| Crystal | Symmetry | System | Theory | Remark | Result | experiment |
|---|---|---|---|---|---|---|
| Ti$_{8}$C$_{5}$ | R$\bar{3}$m, No. 166 | - | DFT-r2SCAN | - | lattice constant a 6.127 Å; lattice constant c 14.87 Å | a = 6.115, c = 14.9 Å (trigonal ordered) |
| ordered Mg$_{0.75}$Zn$_{0.25}$S | P$\bar{6}$m2, No. 187 | (11$\bar{2}$0) face, d$_{slab}$ = 8.4 Å | DFT-PBEsol | - | mean distance to the nearest neighbour 2.380 Å; distance between the film's outermost nuclei 6.676 Å; shortest distance between two atoms 2.264 Å | - |
| In$_{2}$Ga$_{4}$P$_{5}$As | Pm, No. 6 | neutral P monovacancy (site 5 of 5), 24-atom host supercell, chemical potentials taken from the elemental phases | PET-OMat-S (machine-learned potential) | - | formation energy 2.28 eV | - |
| CaHBr | P4/nmm | sheet, 1 layer | DFT-PBE | - | ionization potential 7.01 eV | - |
| L10 PdNi | - | (110) face, d$_{slab}$ = 5.6 Å | r2SCAN+rVV10 | doubtful: it includes the strain energy of another functional's geometry | surface energy 2.25 J/m2 | - |
| Ba$_{2}$SnO$_{4}$ | - | slab cut parallel to the (001) plane, thickness ≈ 13 Å | DFT-PBE | - | ionization potential 3.62 eV | - |
| vacancy-ordered double perovskite Cs$_{2}$TiCl$_{6}$ | - | Br-for-Cl substitution, site fraction 1/24 | PBE0 | - | computed widest gap near the Fermi level 4.160 eV; computed gap between filled and empty levels 4.160 eV | Cs2TiCl6 (Fm-3m): optical gap 2.54 eV (film, optical absorption onset) |
| Cr$_{3}$Se$_{4}$ | C2/m, No. 12 | - | DFT-r2SCAN | - | computed band gap 0.00 eV | - |
| ordered Hf$_{0.25}$Ti$_{0.75}$O$_{2}$ | P$\bar{4}$m2, No. 115 | - | DFT-PBEsol | - | mean electronic relative permittivity 7.369 | - |
| Na$_{3}$BiO$_{4}$ | P2/c, No. 13 | Sn-for-Bi substitution, site fraction 1/4 | DFT-PBEsol | - | substitution energy -0.63 eV | - |
| ordered W$_{0.5}$Mo$_{0.5}$S$_{1.5}$Se$_{0.5}$ | Cm, No. 8 | 2D sheet, layer count 2 | PBE+D3(BJ) | - | hole mass (harmonic mean over directions) 1.095 m_e | - |
| K4Na2Al2AsP3 | Cm | - | PET-OMat-S (machine-learned potential) | - | transverse speed of sound in a polycrystal 2.657 km/s; elastic Debye temperature 294.0 K | - |
| SnGe5Si2 | P3m1 | - | DFT-PBEsol | - | density of states within about 0.4 eV of the Fermi level 0.090 states/eV per atom | - |
| Hf$_{3}$Mo$_{2}$WN$_{6}$ | P$\bar{6}$2m, No. 189 | - | vdW-DF-C09 | doubtful: it includes the strain energy of another functional's geometry | formation energy -1.28 eV/atom | - |
| ordered ThSe$_{0.5}$S$_{2.5}$ | Pm, No. 6 | - | rVV10 | - | volume 26.8 Å³/atom | - |
| SrHfTe$_{6}$ | Amm2, No. 38 | 2D sheet, layer number N = 1 | PBE+D3(BJ) | doubtful | work function 4.40 eV | - |